alpha-cristobalite silica in P4₁2₁2, tetragonal
functional: r2SCAN+D3(BJ)
calculated band gap: 6.45 eV
experiment: SiO2 (P3221): optical gap 9.65 eV (low-loss EELS onset)

orthorhombic perovskite lanthanum gallate, biaxially strained by +1.5% in the (001) plane
functional: GGA-PBEsol
lowest optical phonon at the zone centre (negative if imaginary): 82.92 cm⁻¹
mean electronic relative permittivity: 5.082
long-wavelength refractive index (mean over directions): 2.254

Cu₅InSb in P4/mmm, tetragonal
functional: WC
density of states within about 0.2 eV of the Fermi level: 0.325 states/eV per atom

TiPt4Al3 in P4/mmm
functional: GGA-PBEsol
lowest optical phonon at the zone centre (negative if imaginary): -55.95 cm⁻¹

MgZnO₂ in R3m, rhombohedral, at 5 GPa
functional: HSE
calculated band gap: 3.50 eV
experiment: MgZnO2 (alloy, P63mc): band gap 4.5 eV (film)

Al₂WMo in Fm3̄m, cubic
functional: PET-MAD-S 1.6 (machine-learned potential)
volume: 15.0 Å³/atom

Fr2CsScF6 in I4/m
functional: r²SCAN
highest zone-centre vibration of the computed cell: 494.2 cm⁻¹

Pd₂InAl in P6₃/mmc, hexagonal
functional: MACE-MPA-0 (machine-learned potential)
remark: without LO-TO splitting
top optical phonon: 258 cm-1

SrCoO₆Br in P312, trigonal, fixed SrCoO₆I cell
functional: HSE
mean distance to the nearest neighbour: 1.897 Å
mean distance from the Br site to its 6 nearest neighbours: 1.798 Å

rhombohedral boron nitride, uniaxial strain ε = +3% along [112̄0]
functional: TPSSh
calculated smallest direct gap: 5.557 eV
experiment: BN (hexagonal layered, P63/mmc): smallest direct gap 6.36 eV (film, 300 K, photocurrent excitation spectroscopy)

TiAgCu₄ in F4̄3m, cubic
functional: r²SCAN
lattice constant a: 6.810 Å
density: 8.622 g/cm³
mean distance to the nearest neighbour: 2.546 Å

Ge₂STe in Cm, monoclinic
functional: WC
volume: 22.7 Å³/atom